Q: What does OFR2 give for CoPt₃ (#221)?
A: The magnetic moment per atom is 0.71 μB per atom.
Experiment gives it a saturation moment per atom of 0.7 μB.

Task: estimate the TM result for Fe₄RuV (#216) (in the TaRuFe₄ lattice) (remark: doubtful).
Answer: magnetic moment per atom 1.16 μB per atom